Simulation summary

crystal, space group, case, method, remark, result, lab value
Cr₂Mg₂O₇, "C2/m, No. 12", "spin spiral, turn angle 120°", PBEsol, -, maximum local spin moment 0.938 Bohr magnetons; ΔE relative to the FM-initialised state -0.922 meV per Cr atom, -
CoTi, "Pm3̄m, No. 221", -2.4% strain applied along the [111] axis, BEEF-vdW, doubtful, maximum local spin moment 0.960 Bohr magnetons, -
Rb2NiF4, I4/mmm, spins up-up-down, PBEsol, -, maximum local spin moment 1.699 Bohr magnetons; total energy relative to the ferromagnetically initialised calculation 0.015 meV per Ni atom, -
Co3PO8, R-3m, at 20 GPa, HSE06, -, maximum local spin moment 0.438 Bohr magnetons, -
BaNiO₂, "P3₁21, No. 152", ++− spin pattern, PBEsol, doubtful, maximum local spin moment 1.057 Bohr magnetons; total energy relative to the ferromagnetically initialised calculation 24.33 meV per Ni atom, -
Co₂O₆PdRh, "R3, No. 146", "ordered, space group R3, 50% unlike pairs", SOGGA11, -, maximum local spin moment 0.517 Bohr magnetons, -
Cu2InNiF8, Cmmm, -, r2SCAN+rVV10, -, maximum local spin moment 1.745 Bohr magnetons, -
Mg₅Ni₃O₈, "R3̄m, No. 166", ++− spin pattern, WC, -, maximum local spin moment 1.566 Bohr magnetons; total energy relative to the ferromagnetically initialised calculation 14.93 meV per Ni atom, -
CuMg₇O₈, "P4/mmm, No. 123", -, HSE06, -, maximum local spin moment 0.777 Bohr magnetons, -
Mg₇MnO₈, "P4/mmm, No. 123", +1% strain applied along the [110] axis, mBJ, -, maximum local spin moment 4.495 Bohr magnetons; median photon energy hν for optical transitions 13.40 eV, -
HoKSe2, R-3m, -, HSE06, -, maximum local spin moment 3.945 Bohr magnetons, -
BrCs₂F₆Fe, "I4/mmm, No. 139", "collinear AFM, moments changing sign from one (101) plane to the next", HSE06, -, maximum local spin moment 4.319 Bohr magnetons, -
Ag₂MnSe₄Si, "I4̄, No. 82", in the Na₂MnSiSe₄ lattice, mBEEF, -, maximum local spin moment 4.461 Bohr magnetons, -
Cl₁₂NiTa₂, "P1̄, No. 2", -, B1WC, -, maximum local spin moment 1.585 Bohr magnetons, -
Cs2ReCl6, Fm-3m, -, r2SCAN, -, maximum local spin moment 2.485 Bohr magnetons; median photon energy hν for optical transitions 9.463 eV, -
Au₃C₆KN₆Ni, "P312, No. 149", -, LDA, -, maximum local spin moment 1.562 Bohr magnetons, -
cupric molybdate-III, -, -, LDA+U, not the ground state, maximum local spin moment 0.725 Bohr magnetons, -
Au₄GdIn₆, "Fddd, No. 70", -, PBE+U, -, maximum local spin moment 6.990 Bohr magnetons, -
wolframite-type nickel tungsten oxide, -, "spin spiral, turn angle 90°", PBEsol+U, -, maximum local spin moment 1.799 Bohr magnetons; total energy relative to the ferromagnetically initialised calculation -2.952 meV per Ni atom, "NiWO4 (P2/c): ordered moment = 2.25 μB (single crystal, for Ni, single-crystal neutron diffraction)"
Br₆CrCs₂Li, "P3̄m1, No. 164", "spin spiral, turn angle 120°", LDA+U, -, maximum local spin moment 2.983 Bohr magnetons; ΔE relative to the FM-initialised state 0.157 meV per Cr atom, -
Mo₂Te₄V, "P1̄, No. 2", -, r2SCAN, doubtful, maximum local spin moment 2.577 Bohr magnetons, -
CrCuI₆Rb₂, "P3̄m1, No. 164", -, r2SCAN, -, maximum local spin moment 3.240 Bohr magnetons, -
AgCr₂Se₄, "Fd3̄m, No. 227", ↑↑↓↓, r2SCAN, -, maximum local spin moment 3.004 Bohr magnetons; ΔE relative to the FM-initialised state 107.4 meV per Cr atom, -
O₄Rb₄Ru, "C2/m, No. 12", -, mBEEF, -, maximum local spin moment 1.346 Bohr magnetons, -
Fe2Cr3O12, P21/c, -, r2SCAN, not the ground state, maximum local spin moment 3.972 Bohr magnetons, -
BaCoF₆, "R3̄m, No. 166", -, TASK, -, maximum local spin moment 3.545 Bohr magnetons, -
Al₂MnO₆Ti, "R3, No. 146", "(0001) biaxial strain, ε = +0.5%", AM05, not the ground state, maximum local spin moment 4.447 Bohr magnetons, -
Mn₂RuSn, "F4̄3m, No. 216", udud magnetic order, PBEsol, -, maximum local spin moment 2.982 Bohr magnetons, -
MnSb₂Sc₃Zr₃, "P6̄2m, No. 189", pressurized to 1 GPa, vdW-DF2, doubtful: the result may owe much to the strain of another method's geometry, maximum local spin moment 0.001 Bohr magnetons, -
uranous silicate, "I4₁/amd, No. 141", -, EV93, -, maximum local spin moment 1.994 Bohr magnetons, -
Al₂Fe₆O, "Fm3̄m, No. 225", parallel (FM) spin order, SOGGA, -, maximum local spin moment 1.331 Bohr magnetons, -
Co₂KS₂, "I4/mmm, No. 139", -, LDA, doubtful: the result may owe much to the strain of another method's geometry, maximum local spin moment 1.876 Bohr magnetons, -